Calculated properties

r²SCAN gives BaC₂O₄F₂ (space group Ccce) a formation enthalpy of -2.16 eV/atom.

r²SCAN gives the Y-Zn-Pb-Bi compound Y₂ZnPbBi (space group R3m) a net spin moment of 0.00 μ_B/atom.

DD-r2SCANH with spin-orbit coupling gives the lutetium silver telluride LuAgTe₂ (space group P3̄m1) a DD-r²SCANH direct–fundamental gap difference Eg,dir − Eg of 0.82 eV.

r²SCAN predicts that the mercury tin fluoride Hg₂SnF₆ (space group R3̄) has a D_calc of 7.00 g/cm^3, an energy above the convex hull of competing phases of 67 meV atom⁻¹ and an energy of cohesion of 3.11 eV/atom.

r²SCAN predicts that NbCoGe (space group Pnma) has a formation enthalpy of -0.42 eV/atom.

vdW-DF3-opt2 gives BiCdO₂Br (space group Cmcm) a formation enthalpy of -1.18 eV/atom.

PBE predicts that half-Heusler MnNiSb has a volume of 17.2 Å^3/atom. In the lab, it shows a volume of 17.29 Å³/atom (diffraction).

r2SCAN+U predicts that the strontium cobalt oxide Sr₂Co₂O₅ (space group P4/mbm) has a formation enthalpy of -2.06 eV/atom.

r²SCAN predicts that the magnesium ruthenium antimonide Mg₂Ru₅Sb₃ (space group R3̄m) has a formation enthalpy of -0.21 eV/atom.

r2SCAN+U predicts that the magnesium chromium fluoride MgCrF₆ (space group R3̄) has a shear modulus μ of 36.2 GPa and a modulus of elasticity in tension of 76 GPa.

rev-vdW-DF2 gives SbCl5 (space group P63/mmc) a net spin moment of 0.00 μ_B/atom.

r2SCAN+D4 gives Ge₂H₂O₃ (space group Fd3̄m) a net spin moment of 0.00 μ_B/atom.

r²SCAN gives Ni5Fe4S8 (space group F-43m) a D_calc of 4.82 g/cm^3, an energy above the convex hull of competing phases of 19 meV atom⁻¹, an energy of cohesion of 4.34 eV/atom and a DOS at the Fermi level of 0.33 per eV per atom. In the lab, Ni5Fe4S8 (pentlandite, Fm-3m) shows a density of 5.069 g/cm³ (X-ray density).

PBE gives the lithium barium indium phosphide LiBaInP₂ (space group C2/m) a D_calc of 4.25 g/cm^3 and an energy of cohesion of 3.33 eV/atom.

HSE06 gives the niobium bromide NbBr₅ (space group C2/m) a calculated min. direct gap of 2.51 eV.

a learned potential (on structures that it relaxed and DFT didn't) gives NaRhGeO₄ (space group P4₁22) (ion: Na, by: vacancy, directions: 1) a MLIP energy barrier for sodium migration via the vacancy mechanism of 0.12 eV.

r²SCAN gives Li2MnTeO6 (space group P-31c) a min(E_non-FM) − EFM of -5.8 meV per magnetic atom.

r2SCAN+rVV10 gives the cesium tin iodide CsSnI₃ (space group Cmcm) a net spin moment of 0.00 μ_B/atom.

r2SCAN+U predicts that the iron chromium fluoride FeCrF₇ (space group Imma) has a formation enthalpy of -2.59 eV/atom.

RPBE predicts that the potassium scandium zirconium oxide K₃Sc₃Zr₂O₁₀ (space group Cmcm) (compare: mixture) has a V0 (RPBE) of 16.56 Å^3/atom and a formation energy computed using the RPBE functional of -2.861 eV/atom.

r²SCAN predicts that the Pt-Cd compound PtCd₄ (space group I4/m) has a net spin moment of 0.00 μ_B/atom.

PBEsol+DMFT on the frontier bands at 600 K, paramagnetic predicts that B1 MnO (kelvin: 600) has a calculated electronic gap of the paramagnetic phase from dynamical mean-field theory applied to the frontier bands of 4.6 eV, a single-axis long-lived local moment of the paramagnetic phase with the frontier bands treated in DMFT of 5 μB and an instantaneous local magnetic moment along one axis from DMFT on the frontier bands of 4.97 μB. As measured, MnO (Fm-3m) has a band gap of 3.7 eV.

PBE predicts that the titanium oxide Ti₆O (space group C2/m) has a net spin moment of 0.00 μ_B/atom.

r²SCAN predicts that Ti5InC4 (space group R3m) has a bulk modulus B of 187 GPa.

HSE06 gives the cesium zinc chloride CsZnCl₃ (space group Pm3̄m) a calculated min. direct gap of 3.19 eV.

r2SCAN+D4 predicts that GeSbH4Cl3 (space group P1) has a formation enthalpy of -0.41 eV/atom.

r²SCAN gives the Ba-Ca-Y-Fe compound Ba₇CaYFe (space group R3̄m) a D_calc of 3.51 g/cm^3 and an energy of cohesion of 2.46 eV/atom.

HSEsol gives the cesium potassium mercury chloride CsKHg₂Cl₆ (space group I422) a calculated min. direct gap of 1.65 eV, a bandgap calculated with spin–orbit coupling (SOC) of 1.43 eV, a D_calc of 4.40 g/cm^3 and an energy above the convex hull of competing phases of 39 meV atom⁻¹.

r2SCANh gives TiIrZnAl (space group F-43m) a volume of 14.2 Å^3/atom.

r²SCAN predicts that Mn₇PoO₁₂ (space group Im3̄) has a calculated band gap of 0.00 eV.

PBE+D3 predicts that P₃N₃Br₁₀ (space group Cm) has a formation enthalpy of -0.20 eV/atom.

r2SCAN+D4 gives CH2Cl2·H2O (space group P21) a D_calc of 1.52 g/cm^3 and an energy above the convex hull of competing phases of 171 meV atom⁻¹.